Computed values

At the PBEsol level, monoclinic C6H11I3N2O in P2_1/c (at 2 GPa) shows a mean atomic volume of 11.8 Å^3/atom. As measured, C6H11I3N2O (P21/c) at ambient pressure has a volume of 13.64 Å³/atom (150 K, diffraction). At the r2SCAN level, tetragonal Cd4SSe2Te in P4/mmm shows a mean atomic volume of 23.8 Å^3/atom.